Computed values

Formula & Space group & Theory & V/N [Å³ per atom] & expt. \\
\hline
orthorhombic BiPd$_{2}$Sr & Pna2$_{1}$ & DFT-r2SCAN & 23.6 & - \\
monoclinic Ta$_{3}$Hf$_{4}$C$_{7}$ & C2/m & DFT-r2SCAN & 11.8 & - \\
Mo5Pt4 & I4/mmm & MEAM (force field) & 15.0 & - \\
perovskite CsCaH3 & Pm-3m & DFT-r2SCAN & 19.6 & - \\
tetragonal NbTiSb & P4/nmm & DFT-r2SCAN & 18.7 & - \\
Ta8Ni & I4/mmm & DFT-PBEsol & 16.9 & - \\
hexagonal PtScMg & P-62m & DFT-PBEsol & 18.6 & - \\
orthorhombic SnPtSe & Pca2$_{1}$ & PET-OMat-S (machine-learned potential) & 21.4 & - \\
rhombohedral BiI$_{3}$ & - & SCAN+rVV10 & 42.9 & volume = 42.23 Å³/atom (diffraction) \\
orthorhombic Sn$_{2}$Pt$_{3}$ & Pnma & DFT-PBEsol & 18.4 & - \\
Po & Pm-3m & WC & 36.5 & volume = 37.43 Å³/atom (283 K, diffraction) \\
rhombohedral AgAuMgSr & R3m & DFT-PBEsol & 24.6 & - \\
tetragonal CrTa$_{3}$ & P4/mmm & DFT-PBEsol & 16.0 & - \\
tetragonal BiIn$_{2}$AgTe$_{2}$ & I-4m2 & PET-OMat-S (machine-learned potential) & 36.8 & - \\
monoclinic SnMgP$_{2}$O$_{8}$ & C2/m & DFT-PBEsol & 11.5 & - \\
orthorhombic ZnRu$_{5}$NiHf & Amm2 & MACE-MPA-0 (machine-learned potential) & 14.5 & - \\